Simulation summary

Task: estimate the revPBE result for Li2GeWO6(11-20) surface [R-3] (10.1-Å-thick slab).
Answer: conduction band minimum below the vacuum level 4.26 eV

Q: What does PBEsol give for the (100) surface of PtNiGeSi [Pmn21] (5.3 Å film)?
A: The surface energy σ is 1.62 J/m².

When bulk Pt0.5Ni0.5 (alloy, disordered fcc, Fm-3m) is measured, the band gap is 0 eV (a metal, no gap).
Q: What does vdW-DF-cx give for NiPt(11-20) surface [P-6m2] (9.5-Å-thick slab)?
A: The computed band-gap energy is 0.00 eV.

Task: estimate the PBEsol result for hexagonal-diamond Ge(11-20) surface [P6_3/mmc] (slab thickness 4.0 Å, H-passivated).
Answer: computed band-gap energy 2.69 eV

Q: What does PBE give for the (001) surface of Cu2Sb [P4/nmm] (12.3 Å film)?
A: The work function is 4.55 eV.

Q: What does PBE give for Mg4ZnO5(100) surface [C2/m] (17.2-Å-thick slab)?
A: The conduction band minimum below the vacuum level is 3.75 eV.

Q: What does rVV10 give for a neutral Sb-site vacancy in a sheet of GeYSbTe4 (28-atom supercell) (remark: doubtful)?
A: The work function is 5.31 eV.

Q: What does PET-OMAD-S (machine-learned potential) give for Ga3Al2AsSb4 [Imm2]?
A: The bulk modulus B_0 is 52 GPa.

In experiments on ZrAl3 (I4/mmm), the volume is 17.26 Å³/atom (diffraction).
Task: estimate the EAM (force field) result for tetragonal ZrAl3.
Answer: atomic volume 18.5 Å3/atom

Q: What does PBE+D3 give for Ca2NF(11-20) surface [R-3m] (7.1-Å-thick slab) (remark: doubtful: it includes the strain energy of another functional's geometry)?
A: The surface energy σ is 1.36 J/m².

Q: What does MACE-MPA-0 (machine-learned potential) give for IrPtSi2 [P2_1/m]?
A: The lowest ω_opt(Γ) (< 0 if imaginary) is 54.13 cm⁻¹.

Q: What does PBE give for S at the Sb position (site 2 of 5) in AlB4Sb5 [Cm] (1 out of 15)?
A: The electronic DOS in a window of about ±0.4 eV centered on the Fermi energy is 0.161 states/eV per atom.

Task: estimate the r2SCAN result for a neutral As antisite on the Ga site in GaAl2As3 [P3m1] (24-atom simulation cell, with respect to the elemental phases).
Answer: E_form 2.35 eV

Q: What does PET-OMAD-S (machine-learned potential) give for Al5In3P4As2Sb2 [Cm]?
A: The Voigt–Reuss–Hill shear modulus is 30.35 GPa, the Young's modulus (Voigt–Reuss–Hill average) is 78.41 GPa, the ω_max(Γ) of the simulation cell is 405.5 cm⁻¹, the mixing energy relative to In4P2AsSb and Al4P2AsSb in the Pm structure is 12.59 meV per atom, the Poisson's ratio (Hill) is 0.292 and the hardness (Vickers, empirical estimate) is 4.583 GPa.

Q: What does LDA give for Si3Ge2Sn [P3m1] (remark: doubtful: it includes the strain energy of another functional's geometry)?
A: The formation energy is 0.12 eV per atom.

Task: estimate the PBE result for neutral B in an interstitial position in CsCl-type AlIr (32-atom host supercell, Al-rich regime).
Answer: E_form 4.24 eV

Task: estimate the RPBE result for KBiS2(11-20) surface [R-3m] (10.2-Å-thick slab) (remark: doubtful: it includes the strain energy of another functional's geometry).
Answer: surface energy σ 0.34 J/m²

Task: estimate the HSE06@PBE result for the (100) surface of Pb2Si3C5 [C2] (15.0 Å film).
Answer: computed band-gap energy 1.43 eV

Task: estimate the PBEsol result for a neutral Co-site vacancy (site 3 of 4) in Th2Co17 [R-3m] (38-atom host supercell, Co-rich regime).
Answer: E_form 1.71 eV

Q: What does PBE give for a neutral Si-site vacancy (site 1 of 2) in GeSi3O8 [Cmmm] (24-atom supercell)?
A: The mean radial displacement of the defect's first coordination shell (positive outward) is 0.125 Å and the largest host-atom relaxation distance is 0.173 Å.

Task: estimate the MACE-MPA-0 (machine-learned potential) result for neutral H in an interstitial position in Ba2BiTaO6 [Pm] (30-atom simulation cell, with respect to the elemental phases).
Answer: E_form 1.18 eV

Q: What does SevenNet-l3i5 (machine-learned potential) give for Fe2P-type Pt2Ge [P-62m]?
A: The atomic volume is 15.9 Å3/atom.

Q: What does PBE+D3(BJ) give for Cd2SSe(11-20) surface [P3m1] (8.6-Å-thick slab)?
A: The valence band maximum below the vacuum level is 5.97 eV.

Q: What does PBEsol give for Al at the Si position (next to 3 Hf, 2 Si and 4 Ti) in HfTiSi2 [Pmn2_1] (1 out of 16)?
A: The electronic DOS in a window of about ±0.4 eV centered on the Fermi energy is 0.361 states/eV per atom.

Q: What does PBEsol give for Ta at the Nb position (next to 2 C and 4 N) in Hf2Nb2CN3 [Pm] (1 out of 8)?
A: The substitution energy is 0.09 eV.

Q: What does PBEsol give for Ge3Si5 [P3m1]?
A: The computed largest eigenvalue gap in the neighborhood of the Fermi level is 0.264 eV and the computed electronic gap between occupied and empty levels is 0.264 eV.

When undoped Al2O3 (phase not stated) is measured, the band gap is 8.7 eV.
Task: estimate the r2SCAN result for P at the O position in Al2O3 [R-3] (1 out of 24).
Answer: computed largest eigenvalue gap in the neighborhood of the Fermi level 2.889 eV and computed electronic gap between occupied and empty levels 1.403 eV

Task: estimate the PBE result for the (001) surface of HfTi4N5 [Immm] (15.3 Å film).
Answer: computed band-gap energy 0.00 eV

Task: estimate the PBEsol result for Ge at the Al position (next to 4 Cu and 4 Ir) in IrCoCu2Al4 [P4mm] (doped with 6.25% germanium).
Answer: cell parameter a 2.957 Å, unit cell dimension c 11.60 Å, avg. dopant–NN distance (8 neighbors) 2.588 Å and relative change in volume per atom 0.434 %

Task: estimate the PBE result for HfTiGe2Si2(100) surface [C2] (8.8-Å-thick slab).
Answer: surface energy σ 1.48 J/m²

Task: estimate the HSE06 result for a (110)-oriented slab of PbS (approximately 8 Å thick).
Answer: computed band-gap energy 1.94 eV

Q: What does PBE+D3(BJ) give for WVS3Se [P3m1]?
A: The cell parameter a is 3.176 Å and the unit cell dimension c is 12.10 Å.